Compound  Symmetry  System  Method  Remark  Calculated smallest valence-to-conduction band gap at the same k-point [eV]  measured
SnGeO<sub>4</sub>  I-4m2  -  evGW@r2SCAN  -  4.780  -
In<sub>2</sub>BP<sub>3</sub>  I-4m2  (001)-plane biaxial strain: -1.5%  M11  -  5.516  -
InB3N3P  R3m  -  GW (G₀W₀@HSE06)  -  1.582  -
NaSbSe<sub>2</sub>  R-3m  ε<sub>biax</sub> = +1.5% in the (11-20) plane, all other strains zero  PBEsol  -  0.923  unstrained NaSbSe2 (Fm-3m): band gap 1.3 eV (298 K, approximate)
Ba2CdH6  P-3m1  on the lattice of Ba2MgH6  DD-PBE0  -  2.756  -
Al<sub>2</sub>GaN<sub>3</sub>  P3m1  at 1.5 GPa  GLLB-SC  -  4.892  Al2GaN3 (alloy, P63mc): band gap 4.87 eV (film, optical transmittance and reflectance)
Ca<sub>3</sub>GeO<sub>5</sub>  P-43m  -  LDA (VWN)  -  2.656  -
Sr6SnSiNF  F-43m  -  HSE06  -  0.378  -
BaAl2O4  P6322  +3% uniaxial strain along [0001]  PBEsol  -  4.105  unstrained BaAl2O4 (P63): band gap 5.8 eV (approximate)
Y<sub>2</sub>CN<sub>2</sub>O<sub>2</sub>  P6<sub>3</sub>/mmc  -  rMGGAC  -  4.708  -
CdCu<sub>2</sub>GeSe<sub>3</sub>Te  Cm  uniaxial strain ∥ [010]: +1%, transverse dimensions constant  r²SCAN  doubtful: the gap is so narrow that the bands may be crossed or inverted  0.104  -
Ga<sub>2</sub>InN<sub>3</sub>  P3m1  ε<sub>biax</sub> = +2.4% in the (0001) plane, all other strains zero  ωB97X  -  6.021  -